Relaxed structures from a DFT study of Cr on Pb's site in Pb2ZrTiO6 (R3m)

They can include metastable forms and reference structures, such as a clean host or a free molecule. Learned potentials proposed many of the starting structures, and made any amorphous part.

A periodic cell (CrO78Pb25Ti13Zr13, charge +2, atomic moments summing to 1.8 μB), relaxed in r2SCAN:
130
Lattice="11.4679 -3.3105 4.7477 8.6009 1.6552 -9.4954 2.867 8.2762 9.4954" pbc="T T T"
O 10.149 2.505 -7.426
Ti 8.564 1.685 -6.149
O 9.949 0.707 -5.358
O 7.12 0.794 -5.449
O 12.848 0.899 -5.336
O 15.698 0.738 -5.224
O 8.577 3.229 -5.202
Pb 11.537 3.315 -4.768
Zr 11.495 -0.01 -3.877
Zr 17.309 -0.049 -3.897
Zr 8.602 4.942 -3.875
O 19.114 -0.74 -3.111
O 13.071 -0.791 -2.859
O 17.19 1.699 -2.864
O 5.757 1.798 -2.939
O 11.413 1.764 -2.896
O 10.177 4.176 -2.852
O 15.84 -0.965 -2.825
O 7.118 4.099 -2.787
O 12.861 4.073 -2.823
Pb 11.409 6.491 -2.499
Pb 8.583 1.6 -2.435
Pb 14.392 1.613 -2.426
Ti 14.315 -1.667 -1.488
Ti 5.768 3.308 -1.537
Ti 11.457 3.268 -1.48
Ti 17.181 3.294 -1.486
O 4.18 2.457 -0.723
O 12.934 7.194 -0.695
O 9.985 2.491 -0.591
O 15.75 2.48 -0.555
O 17.221 4.969 -0.575
O 9.968 7.287 -0.62
O 8.658 -0.012 -0.54
O 14.422 -0.042 -0.513
O 7.094 2.383 -0.536
O 12.849 2.375 -0.529
O 18.615 2.459 -0.547
O 11.468 4.897 -0.49
O 2.451 -0.168 -0.223
Pb 11.402 -0.103 -0.087
Pb 17.125 0.058 -0.053
Pb 8.625 5.015 -0.06
Pb 14.274 4.964 -0.057
Pb 5.934 -0.077 -0.045
Cr 0.65 0.39 0.65
Zr 3.11 1.739 0.83
Zr 11.467 6.699 0.784
Zr 14.284 1.64 0.923
Zr 8.639 1.679 0.895
Zr 17.177 6.59 0.879
O 11.707 8.66 1.379
O 11.413 -1.571 1.841
O 15.913 0.852 1.845
O 2.84 3.431 1.82
O 20.008 3.401 1.846
O 7.196 0.689 1.93
O 4.512 0.852 1.854
O 10.246 0.865 1.864
O 8.576 3.436 1.87
O 14.233 3.402 1.886
O 15.652 5.723 1.885
O 18.7 5.738 1.877
O 7.288 5.808 1.902
O 10.015 5.785 1.913
O 12.931 5.791 1.895
O 12.999 0.55 2.079
Pb 14.172 -1.64 2.181
Pb 11.477 3.576 2.238
Pb 8.554 -1.737 2.284
Pb 5.842 3.318 2.335
Pb 17.231 3.256 2.295
Pb 8.411 8.218 2.296
Pb 14.435 8.222 2.281
Ti 11.357 0.008 3.226
Ti 20.073 4.949 3.245
Ti 5.774 -0.027 3.282
Ti 8.605 4.983 3.269
Ti 14.35 4.977 3.253
O 9.827 -0.701 4.069
O 5.792 1.648 4.193
O 17.203 1.598 4.223
O 4.3 4.108 4.19
O 7.171 4.139 4.168
O 10.037 4.098 4.168
O 12.886 4.139 4.187
O 15.72 4.06 4.184
O 18.607 4.119 4.172
O 14.386 6.603 4.203
O 20.028 6.591 4.178
O 11.566 1.501 4.304
O 8.588 6.588 4.257
O 12.479 -1.382 4.405
Pb 8.607 1.602 4.714
Pb 14.304 1.81 4.663
Pb 5.718 6.604 4.742
Pb 17.304 6.627 4.717
Pb 11.463 6.667 4.734
Zr 5.763 3.297 5.645
Zr 11.443 3.343 5.612
Zr 17.191 3.288 5.614
Zr 8.549 8.28 5.659
O 10.009 2.347 6.641
O 7.295 2.442 6.638
O 15.687 2.437 6.645
O 12.992 2.486 6.635
O 5.835 5.081 6.597
O 11.427 5.077 6.644
O 17.203 5.063 6.62
O 12.862 7.38 6.646
O 10.158 7.487 6.626
O 4.402 7.409 6.655
O 7.08 7.486 6.779
Pb 11.479 0.217 6.98
Pb 14.324 4.916 7.072
Pb 8.488 4.996 7.072
Ti 14.361 1.646 7.993
Ti 11.474 6.591 7.994
Ti 5.651 6.623 8.055
O 12.893 0.84 8.916
O 14.38 3.302 8.939
O 18.592 5.707 8.944
O 12.898 5.773 8.932
O 15.749 5.833 8.946
O 7.129 5.809 8.964
O 10 5.868 8.95
Pb 11.411 3.262 9.455
Zr 14.297 4.907 10.412
O 12.784 4.045 11.381
O 8.571 6.698 11.401

A periodic cell (CrO78Pb25Ti13Zr13, atomic moments summing to 3.4 μB), relaxed in r2SCAN:
130
Lattice="11.4679 -3.3105 4.7477 8.6009 1.6552 -9.4954 2.867 8.2762 9.4954" pbc="T T T"
O 9.875 2.458 -7.695
Ti 8.615 1.666 -6.264
O 7.222 0.744 -5.295
O 10.048 0.821 -5.346
O 12.929 0.819 -5.293
O 15.776 0.866 -5.331
O 8.655 3.307 -5.31
Pb 11.47 3.313 -4.777
Zr 11.45 0.01 -3.87
Zr 17.294 -0.039 -3.867
Zr 8.607 4.968 -3.873
O 15.649 -0.836 -2.908
O 5.78 1.76 -2.882
O 11.454 1.76 -2.878
O 17.207 1.766 -2.903
O 7.074 4.107 -2.879
O 10.107 4.097 -2.854
O 12.805 4.081 -2.899
O 12.946 -0.883 -2.849
O 18.58 -0.88 -2.649
Pb 14.367 1.647 -2.467
Pb 8.58 1.708 -2.444
Pb 11.463 6.706 -2.444
Ti 14.338 -1.631 -1.517
Ti 5.713 3.307 -1.512
Ti 11.482 3.33 -1.512
Ti 17.2 3.304 -1.522
O 2.67 0.028 -0.575
O 8.567 0.018 -0.584
O 14.33 0.006 -0.572
O 4.317 2.435 -0.567
O 7.173 2.498 -0.579
O 10.05 2.486 -0.564
O 12.913 2.491 -0.592
O 15.777 2.471 -0.583
O 18.638 2.468 -0.6
O 11.529 4.985 -0.578
O 17.2 4.969 -0.581
O 9.942 7.337 -0.58
O 12.786 7.601 -0.565
Pb 17.199 0.018 -0.053
Pb 5.761 0.032 -0.027
Pb 11.47 0.066 -0.035
Pb 8.541 5.009 -0.041
Pb 14.33 4.954 -0.029
Cr 12.538 9.311 0.432
Zr 2.878 1.712 0.873
Zr 8.601 1.686 0.874
Zr 14.339 1.667 0.867
Zr 11.422 6.577 0.868
O 12.794 0.829 1.849
O 14.343 3.435 1.847
O 20.013 3.422 1.849
O 11.424 8.408 1.805
O 11.535 -1.531 1.894
O 4.352 0.754 1.865
O 7.066 0.779 1.854
O 10.11 0.772 1.861
O 15.827 0.755 1.886
O 2.867 3.418 1.903
O 8.596 3.404 1.899
O 7.213 5.709 1.867
O 9.919 5.755 1.892
O 12.973 5.765 1.865
O 15.671 5.787 1.878
O 18.721 5.759 1.865
Pb 8.547 -1.654 2.35
Pb 14.207 -1.604 2.298
Pb 11.415 3.293 2.314
Pb 17.237 3.308 2.312
Pb 5.749 3.401 2.314
Pb 8.692 8.389 2.284
Pb 14.556 8.158 2.352
Ti 14.326 4.951 3.246
Ti 5.747 0.04 3.251
Ti 11.448 -0.011 3.266
Ti 8.581 5 3.266
Ti 20.083 4.974 3.264
O 10.015 -0.79 4.187
O 12.969 -0.666 4.168
O 17.196 1.647 4.171
O 5.717 1.679 4.17
O 11.422 1.684 4.158
O 12.893 4.127 4.165
O 15.745 4.115 4.167
O 18.603 4.131 4.158
O 4.299 4.184 4.19
O 7.138 4.157 4.189
O 10.019 4.168 4.187
O 8.577 6.625 4.193
O 14.344 6.608 4.189
O 19.982 6.621 4.191
Pb 5.644 6.702 4.637
Pb 8.597 1.627 4.703
Pb 14.297 1.683 4.694
Pb 11.434 6.68 4.695
Pb 17.25 6.656 4.713
Zr 5.732 3.329 5.633
Zr 11.469 3.323 5.612
Zr 17.187 3.334 5.612
Zr 8.587 8.292 5.616
O 4.375 7.386 6.544
O 7.23 2.421 6.624
O 12.974 2.423 6.608
O 15.679 2.45 6.632
O 9.926 2.473 6.618
O 11.411 5.06 6.639
O 17.189 5.074 6.621
O 7.045 7.434 6.65
O 10.085 7.377 6.619
O 12.784 7.397 6.611
O 5.664 5.062 6.691
Pb 8.758 4.943 7.013
Pb 11.47 -0.01 7.057
Pb 14.365 5.016 7.067
Ti 5.8 6.601 7.895
Ti 14.328 1.681 7.999
Ti 11.473 6.652 7.994
O 12.887 0.859 8.928
O 14.321 3.341 8.915
O 10.014 5.81 8.918
O 12.904 5.831 8.932
O 15.795 5.761 8.922
O 18.662 5.827 8.902
O 7.112 5.84 8.959
Pb 11.461 3.283 9.462
Zr 8.618 4.958 10.348
Zr 14.3 4.996 10.395
O 12.816 4.062 11.392
O 8.591 6.711 11.379

A periodic cell (CrO78Pb25Ti13Zr13, charge -1, atomic moments summing to 2.5 μB), relaxed in r2SCAN:
130
Lattice="11.4679 -3.3105 4.7477 8.6009 1.6552 -9.4954 2.867 8.2762 9.4954" pbc="T T T"
O 9.875 2.471 -7.674
Ti 8.636 1.669 -6.273
O 7.234 0.757 -5.287
O 10.061 0.823 -5.342
O 12.935 0.813 -5.291
O 15.783 0.85 -5.343
O 8.657 3.317 -5.297
Pb 11.47 3.304 -4.772
Zr 11.464 0.008 -3.864
Zr 17.305 -0.034 -3.865
Zr 8.613 4.975 -3.872
O 15.646 -0.817 -2.914
O 5.778 1.78 -2.869
O 11.443 1.761 -2.881
O 17.178 1.764 -2.903
O 7.074 4.13 -2.877
O 10.108 4.104 -2.85
O 12.793 4.091 -2.885
O 12.951 -0.884 -2.839
O 18.581 -0.875 -2.641
Pb 14.421 1.626 -2.464
Pb 8.607 1.709 -2.432
Pb 11.465 6.682 -2.423
Ti 14.345 -1.641 -1.506
Ti 5.717 3.307 -1.51
Ti 11.5 3.323 -1.508
Ti 17.212 3.321 -1.518
O 8.566 0.015 -0.585
O 14.34 0.015 -0.574
O 7.184 2.511 -0.575
O 10.049 2.466 -0.567
O 12.916 2.486 -0.585
O 15.775 2.476 -0.585
O 18.633 2.465 -0.598
O 11.497 4.965 -0.553
O 17.209 4.964 -0.566
O 9.933 7.331 -0.574
O 2.685 0.096 -0.54
O 4.326 2.479 -0.537
O 12.746 7.566 -0.536
Pb 17.227 0.018 -0.054
Pb 5.739 0.015 -0.022
Pb 11.475 0.063 -0.032
Pb 8.555 4.993 -0.043
Pb 14.335 4.962 -0.017
Cr 12.584 9.292 0.46
Zr 2.88 1.709 0.877
Zr 8.604 1.675 0.867
Zr 14.349 1.664 0.868
Zr 11.433 6.587 0.87
O 7.064 0.774 1.85
O 12.797 0.834 1.849
O 14.353 3.437 1.846
O 11.419 8.412 1.828
O 11.537 -1.533 1.903
O 4.356 0.768 1.876
O 10.112 0.77 1.86
O 15.84 0.776 1.891
O 2.843 3.435 1.911
O 8.603 3.397 1.897
O 20.012 3.433 1.855
O 7.208 5.697 1.865
O 9.902 5.766 1.894
O 12.973 5.76 1.872
O 15.672 5.791 1.884
O 18.737 5.777 1.873
Pb 8.587 -1.664 2.345
Pb 14.231 -1.639 2.324
Pb 11.419 3.288 2.318
Pb 17.25 3.282 2.315
Pb 5.766 3.395 2.316
Pb 8.717 8.395 2.296
Pb 14.571 8.147 2.363
Ti 5.759 0.034 3.251
Ti 11.46 -0.001 3.265
Ti 14.327 4.943 3.255
Ti 8.593 5.002 3.258
Ti 20.082 4.972 3.265
O 10.017 -0.785 4.184
O 12.968 -0.647 4.177
O 5.726 1.666 4.175
O 11.42 1.691 4.155
O 17.211 1.671 4.17
O 12.896 4.116 4.166
O 15.745 4.117 4.174
O 4.289 4.164 4.182
O 7.134 4.16 4.181
O 10.024 4.168 4.188
O 18.598 4.152 4.166
O 8.568 6.63 4.194
O 14.342 6.605 4.194
O 19.998 6.623 4.195
Pb 8.609 1.635 4.712
Pb 14.284 1.676 4.704
Pb 5.733 6.641 4.701
Pb 11.441 6.693 4.711
Pb 17.27 6.653 4.721
Zr 5.737 3.319 5.629
Zr 11.456 3.341 5.627
Zr 17.189 3.333 5.622
Zr 8.598 8.305 5.617
O 7.242 2.436 6.63
O 9.941 2.438 6.62
O 12.966 2.431 6.608
O 15.672 2.459 6.638
O 5.68 5.054 6.631
O 11.452 5.069 6.646
O 17.195 5.084 6.623
O 4.387 7.407 6.577
O 10.091 7.369 6.622
O 12.792 7.408 6.618
O 7.079 7.455 6.618
Pb 11.495 0.012 7.062
Pb 8.637 5.024 7.059
Pb 14.375 5.012 7.073
Ti 5.758 6.619 7.928
Ti 14.339 1.684 7.998
Ti 11.479 6.643 7.998
O 12.878 0.874 8.932
O 14.31 3.346 8.925
O 7.164 5.815 8.943
O 10.024 5.81 8.925
O 12.907 5.832 8.946
O 15.792 5.787 8.933
O 18.683 5.856 8.9
Pb 11.486 3.303 9.466
Zr 8.623 4.956 10.353
Zr 14.32 4.991 10.398
O 12.826 4.069 11.397
O 8.577 6.715 11.375

A periodic cell (CrO78Pb25Ti13Zr13, charge +1, atomic moments summing to 2.7 μB), relaxed in r2SCAN:
130
Lattice="11.4679 -3.3105 4.7477 8.6009 1.6552 -9.4954 2.867 8.2762 9.4954" pbc="T T T"
O 10.132 2.501 -7.466
Ti 8.62 1.654 -6.207
O 7.15 0.817 -5.447
O 9.995 0.771 -5.297
O 12.873 0.894 -5.322
O 8.565 3.29 -5.311
O 15.728 0.791 -5.231
Pb 11.529 3.297 -4.762
Zr 11.505 -0.014 -3.859
Zr 17.308 -0.043 -3.899
Zr 8.609 4.937 -3.87
O 19.076 -0.784 -3.168
O 13.089 -0.807 -2.864
O 5.799 1.78 -2.932
O 11.481 1.761 -2.879
O 10.162 4.118 -2.872
O 15.844 -0.952 -2.832
O 17.254 1.7 -2.847
O 7.117 4.088 -2.809
O 12.847 4.107 -2.826
Pb 11.429 6.492 -2.467
Pb 8.559 1.611 -2.432
Pb 14.381 1.604 -2.423
Ti 14.328 -1.671 -1.484
Ti 5.755 3.311 -1.521
Ti 11.468 3.271 -1.476
Ti 17.199 3.29 -1.491
O 4.22 2.421 -0.681
O 12.923 7.217 -0.674
O 7.116 2.391 -0.551
O 9.998 2.483 -0.592
O 17.204 4.979 -0.592
O 10.007 7.365 -0.587
O 8.641 -0.016 -0.541
O 14.422 -0.025 -0.542
O 12.87 2.402 -0.524
O 15.77 2.477 -0.549
O 18.646 2.506 -0.541
O 11.435 4.915 -0.514
O 2.424 -0.146 -0.319
Pb 11.462 -0.057 -0.022
Pb 5.891 -0.02 -0.032
Pb 17.168 0.006 -0.039
Pb 8.68 5.009 -0.036
Pb 14.297 4.956 -0.031
Cr 0.591 0.319 0.516
Zr 11.49 6.715 0.836
Zr 14.331 1.635 0.919
Zr 8.659 1.671 0.897
Zr 3.031 1.756 0.869
Zr 17.187 6.612 0.881
O 11.73 8.604 1.582
O 4.469 0.798 1.84
O 11.423 -1.587 1.868
O 7.172 0.728 1.915
O 10.232 0.839 1.858
O 15.907 0.798 1.864
O 8.607 3.44 1.864
O 14.264 3.381 1.902
O 20.057 3.388 1.865
O 2.9 3.457 1.865
O 15.683 5.697 1.881
O 18.696 5.697 1.852
O 7.298 5.799 1.909
O 10.007 5.805 1.906
O 12.96 5.767 1.89
O 12.96 0.579 2.005
Pb 8.59 -1.693 2.283
Pb 14.157 -1.672 2.275
Pb 5.837 3.332 2.336
Pb 17.258 3.313 2.302
Pb 11.529 3.477 2.284
Pb 8.471 8.233 2.31
Pb 14.399 8.324 2.288
Ti 20.105 4.961 3.245
Ti 5.773 -0.014 3.276
Ti 11.427 -0.013 3.281
Ti 8.627 4.978 3.271
Ti 14.365 4.996 3.254
O 9.877 -0.702 4.083
O 20.015 6.619 4.146
O 11.554 1.583 4.239
O 17.199 1.604 4.22
O 5.761 1.669 4.175
O 7.201 4.124 4.172
O 10.071 4.125 4.163
O 12.914 4.146 4.195
O 15.748 4.085 4.188
O 18.625 4.128 4.168
O 4.338 4.157 4.197
O 8.61 6.597 4.248
O 14.39 6.619 4.2
O 12.609 -1.193 4.375
Pb 8.624 1.608 4.72
Pb 14.357 1.829 4.69
Pb 5.704 6.6 4.736
Pb 11.473 6.634 4.748
Pb 17.309 6.63 4.718
Zr 5.767 3.297 5.642
Zr 11.461 3.316 5.63
Zr 17.226 3.302 5.621
Zr 8.559 8.268 5.658
O 7.279 2.396 6.626
O 9.977 2.399 6.629
O 13.023 2.503 6.639
O 15.706 2.463 6.64
O 5.84 5.074 6.608
O 11.439 5.079 6.626
O 17.229 5.07 6.625
O 4.391 7.379 6.63
O 10.165 7.47 6.622
O 12.873 7.371 6.653
O 7.078 7.497 6.776
Pb 11.489 0.058 7.038
Pb 14.322 4.915 7.068
Pb 8.537 4.974 7.078
Ti 14.366 1.652 8.007
Ti 5.667 6.605 8.038
Ti 11.482 6.603 8.005
O 12.924 0.832 8.925
O 14.391 3.314 8.936
O 18.621 5.727 8.943
O 10.01 5.837 8.936
O 12.897 5.759 8.929
O 7.13 5.826 8.978
O 15.769 5.826 8.951
Pb 11.412 3.256 9.452
Zr 14.299 4.917 10.398
O 12.783 4.06 11.375
O 8.622 6.695 11.418

A periodic cell (CrO78Pb25Ti13Zr13, charge +3, atomic moments summing to 0.9 μB), relaxed in r2SCAN:
130
Lattice="11.4679 -3.3105 4.7477 8.6009 1.6552 -9.4954 2.867 8.2762 9.4954" pbc="T T T"
O 9.898 2.281 -7.812
Ti 8.581 1.659 -6.221
O 7.272 0.715 -5.282
O 12.975 0.756 -5.274
O 10.101 0.851 -5.343
O 8.694 3.304 -5.311
Pb 11.406 3.306 -4.795
Zr 17.324 -0.125 -3.889
Zr 11.447 0.017 -3.837
Zr 8.591 5.044 -3.816
O 15.637 -0.719 -2.872
O 5.841 1.731 -2.873
O 17.348 1.75 -2.882
O 10.061 4.01 -2.871
O 7.069 4.1 -2.859
O 12.711 4.264 -2.905
O 12.945 -0.922 -2.83
O 11.563 1.783 -2.841
Pb 11.558 6.426 -2.667
O 18.659 -0.839 -2.64
Pb 14.45 1.516 -2.518
Pb 8.546 1.773 -2.473
Ti 14.33 -1.672 -1.48
Ti 5.718 3.3 -1.514
Ti 11.473 3.286 -1.51
Ti 17.212 3.286 -1.521
O 4.341 2.31 -0.564
O 15.819 2.416 -0.557
O 7.184 2.525 -0.557
O 10.077 2.461 -0.552
O 18.701 2.544 -0.558
O 17.021 4.948 -0.566
O 11.35 5.099 -0.624
O 2.52 -0.06 -0.465
O 8.525 -0.012 -0.518
O 14.267 0.002 -0.545
O 12.929 2.633 -0.527
O 12.734 7.679 -0.444
Pb 17.176 -0.053 -0.063
Pb 14.523 4.806 -0.134
Pb 8.525 5.006 -0.092
Pb 11.417 0.013 -0.034
Pb 5.772 0.07 -0.031
Cr 12.333 9.371 0.286
Zr 14.304 1.624 0.848
Zr 2.896 1.723 0.877
Zr 8.594 1.714 0.886
Zr 11.604 6.436 0.935
O 11.523 8.414 1.678
O 9.841 6.003 1.777
O 11.568 -1.499 1.88
O 4.316 0.66 1.869
O 15.797 0.684 1.895
O 7.049 0.849 1.888
O 10.084 0.764 1.871
O 12.762 0.896 1.902
O 8.737 3.447 1.916
O 14.558 3.391 1.856
O 18.524 5.539 1.872
O 7.163 5.63 1.914
O 15.625 5.838 1.883
O 2.939 3.37 1.995
O 12.94 5.595 2.007
O 20.295 3.349 2.134
Pb 17.02 3.215 2.233
Pb 14.259 -1.604 2.285
Pb 8.564 -1.529 2.319
Pb 11.437 3.164 2.305
Pb 5.706 3.463 2.312
Pb 8.602 8.196 2.284
Pb 14.561 8.264 2.383
Ti 19.807 5.065 3.031
Ti 11.474 -0.039 3.285
Ti 5.757 0.059 3.27
Ti 8.595 4.96 3.265
Ti 14.377 4.972 3.285
O 19.879 6.634 4.139
O 7.202 -0.688 4.22
O 9.991 -0.745 4.195
O 12.983 -0.656 4.202
O 17.142 1.623 4.182
O 5.628 1.695 4.19
O 11.359 1.674 4.184
O 13.052 3.978 4.228
O 7.232 4.119 4.245
O 15.889 4.173 4.152
O 4.383 4.331 4.219
O 10.126 4.295 4.174
O 14.33 6.582 4.25
O 8.534 6.655 4.168
O 18.869 4.049 4.328
Pb 5.566 6.673 4.561
Pb 8.639 1.515 4.676
Pb 14.31 1.742 4.703
Pb 11.453 6.636 4.726
Pb 17.206 6.701 4.731
Zr 5.781 3.282 5.619
Zr 11.49 3.302 5.6
Zr 17.222 3.348 5.611
Zr 8.579 8.254 5.632
O 15.664 2.506 6.628
O 4.375 7.324 6.552
O 10.069 7.292 6.641
O 7.184 2.312 6.654
O 12.925 2.347 6.674
O 9.902 2.58 6.669
O 11.525 5.035 6.65
O 17.315 5.066 6.676
O 12.786 7.446 6.673
O 7.03 7.506 6.747
O 5.697 5.01 6.78
Pb 8.8 4.873 6.985
Pb 11.332 -0.064 7.06
Pb 14.327 5.035 7.083
Ti 5.807 6.57 7.858
Ti 14.303 1.667 8.006
Ti 11.47 6.676 8.008
O 14.244 3.358 8.939
O 10.084 5.649 8.93
O 15.809 5.718 8.956
O 12.911 5.819 8.955
O 7.113 5.897 9.006
O 18.678 5.893 8.975
O 12.995 0.843 9.073
Pb 11.603 3.445 9.245
Zr 8.528 5.014 10.31
Zr 14.298 4.971 10.478
O 12.665 4.145 11.346
O 8.706 6.687 11.417
O 14.08 5.016 13.635

A periodic cell (CrO78Pb25Ti13Zr13, charge +4), relaxed in r2SCAN:
130
Lattice="11.4679 -3.3105 4.7477 8.6009 1.6552 -9.4954 2.867 8.2762 9.4954" pbc="T T T"
O 9.744 2.461 -7.893
Ti 8.599 1.607 -6.204
O 8.64 3.39 -5.459
O 15.817 0.693 -5.405
O 12.916 0.878 -5.312
O 7.081 1.064 -5.268
O 9.994 0.953 -5.221
Pb 11.484 3.299 -4.798
Zr 8.567 4.879 -3.974
Zr 11.509 0.012 -3.885
Zr 17.055 0.233 -3.851
O 18.758 -0.859 -3.178
O 15.802 -1.03 -2.935
O 7.111 3.908 -2.907
O 10.094 4.072 -2.906
O 12.845 4.059 -2.852
O 13.04 -0.78 -2.847
O 5.461 1.77 -2.85
O 11.459 1.755 -2.844
O 17.117 1.817 -2.806
Pb 8.709 1.697 -2.481
Pb 14.193 1.764 -2.42
Pb 11.584 6.682 -2.447
Ti 14.32 -1.656 -1.509
Ti 5.758 3.308 -1.526
Ti 11.445 3.367 -1.498
Ti 17.167 3.366 -1.449
O 3.079 0.029 -0.573
O 7.062 2.389 -0.56
O 4.139 2.679 -0.565
O 11.438 4.975 -0.573
O 9.935 7.363 -0.568
O 14.371 0.01 -0.55
O 12.847 2.473 -0.54
O 18.551 2.478 -0.522
O 9.968 2.552 -0.548
O 15.697 2.589 -0.547
O 17.244 5.005 -0.485
O 12.96 7.396 -0.548
O 8.756 -0.07 -0.438
Pb 11.53 -0.166 -0.229
Pb 5.774 -0.116 -0.139
Pb 17.129 0.011 -0.079
Pb 8.73 5.019 -0.097
Pb 14.307 5.09 -0.073
Zr 2.97 1.68 0.832
Zr 11.453 6.853 0.845
Zr 8.585 1.714 0.85
Zr 14.281 1.687 0.86
Zr 17.302 6.583 0.924
O 11.284 -1.493 1.773
O 7.102 0.669 1.831
O 10.02 5.65 1.846
O 12.896 5.711 1.837
O 15.906 0.964 1.85
O 2.668 3.423 1.86
O 8.454 3.422 1.885
O 14.353 3.433 1.906
O 7.292 5.863 1.921
O 15.624 5.862 1.888
Pb 8.612 -1.438 1.988
O 12.82 0.738 1.974
O 4.364 0.892 1.967
O 19.798 3.282 1.958
O 9.954 0.793 2.117
Pb 11.492 3.687 2.147
O 11.367 8.318 2.144
Pb 14.486 -1.807 2.201
Pb 16.993 3.163 2.189
O 18.781 5.981 2.153
Pb 14.564 8.191 2.229
Pb 5.831 3.345 2.294
Pb 8.523 8.303 2.257
Ti 20.009 4.705 3.02
Ti 11.436 0.168 3.09
Ti 5.753 0.03 3.228
Ti 8.609 5.038 3.219
Ti 14.331 4.986 3.224
O 17.262 1.701 4.136
O 5.868 1.643 4.19
O 4.266 4.072 4.167
O 9.98 4.065 4.153
O 7.171 4.188 4.188
O 12.835 4.242 4.164
O 15.735 4.172 4.187
O 8.724 6.657 4.189
O 14.307 6.675 4.161
O 10.135 -1.133 4.282
O 12.589 -1.112 4.298
O 11.5 1.528 4.331
O 18.67 4.395 4.353
Pb 8.604 1.943 4.648
Pb 14.382 1.679 4.692
Pb 17.168 6.529 4.655
Pb 11.558 6.623 4.677
Pb 5.755 6.651 4.711
Cr 11.408 -2.244 5.047
Zr 5.741 3.341 5.633
Zr 17.247 3.324 5.585
Zr 11.47 3.358 5.58
Zr 8.653 8.282 5.616
O 15.695 2.376 6.595
O 5.668 5.09 6.617
O 11.359 5.103 6.621
O 7.109 7.398 6.604
O 4.438 7.455 6.628
O 9.979 2.473 6.676
O 7.297 2.564 6.65
O 12.954 2.551 6.705
O 17.05 5.055 6.658
O 12.877 7.389 6.676
O 10.162 7.546 6.705
Pb 11.536 0.314 7.038
Pb 14.422 4.914 7.05
Pb 8.636 4.957 7.077
Ti 14.392 1.662 7.983
Ti 5.776 6.64 8.021
Ti 11.506 6.638 7.969
O 14.402 3.321 8.934
O 12.848 5.66 8.924
O 18.569 5.74 8.927
O 7.175 5.774 8.923
O 12.832 0.995 8.97
O 10.028 5.883 8.999
O 15.689 5.913 8.952
Pb 11.686 3.358 9.184
Zr 14.323 4.957 10.461
O 12.802 3.905 11.33
O 8.431 6.749 11.334
O 14.277 4.753 13.645

A periodic cell (CrO36Pb11Ti6Zr6, charge +1, atomic moments summing to 2.7 μB), relaxed in r2SCAN with forces of up to 0.21 eV/Å left:
60
Lattice="5.7339 -6.621 -4.7477 -2.867 8.2762 -4.7477 5.7339 6.621 4.7477" pbc="T T T"
O 3.131 0.345 -7.899
O 1.824 2.516 -7.911
O 4.331 2.578 -7.467
Ti 2.828 1.646 -6.202
O 4.22 0.768 -5.304
O 2.799 3.289 -5.291
O 7.107 5.724 -5.345
O 4.271 5.819 -5.307
O 5.669 -1.721 -5.197
O 1.304 5.859 -5.147
Pb 5.736 3.381 -4.803
Cr -2.318 8.615 -4.235
Zr 5.651 0.002 -3.859
Zr 2.783 4.895 -3.872
Zr 8.557 5.081 -3.928
O 7.19 -0.843 -2.854
O 5.784 1.806 -2.917
O 4.433 4.162 -2.917
O 2.976 6.695 -2.875
O 7.148 4.15 -2.792
O 4.36 9.039 -2.791
O 1.615 9.094 -2.84
O 4.111 -0.655 -2.654
O 1.403 4.054 -2.663
Pb 5.96 -3.337 -2.542
Pb 8.441 1.725 -2.515
Pb -0.067 6.474 -2.465
Pb 5.488 6.544 -2.503
Pb 2.744 1.486 -2.449
Ti 2.853 -1.704 -1.482
Ti 8.615 -1.616 -1.518
Ti -0.08 3.244 -1.472
Ti 5.693 3.313 -1.518
Ti 2.82 8.305 -1.478
O 4.172 2.437 -0.679
O 9.796 2.629 -0.695
O 4.28 12.241 -0.674
O 8.471 0.012 -0.565
O 4.247 7.375 -0.554
O 7.137 7.439 -0.63
O 7.059 2.491 -0.496
O 5.646 4.933 -0.543
O 1.443 7.402 -0.539
O 2.374 -0.047 -0.367
O 2.897 9.867 -0.437
O 1.017 2.158 -0.314
Pb 5.939 -0.107 -0.081
Pb 8.533 4.874 -0.114
Pb 2.795 5.122 -0.097
Pb 5.558 9.973 -0.08
Zr 8.683 1.634 0.848
Zr 3.054 1.697 0.875
Zr 5.67 6.641 0.858
O 2.744 3.428 1.834
O 8.654 3.445 1.858
O 4.179 5.724 1.883
O 7.161 5.704 1.867
O 5.659 8.413 1.858
O 4.425 10.901 1.851
Pb 5.81 3.466 2.22
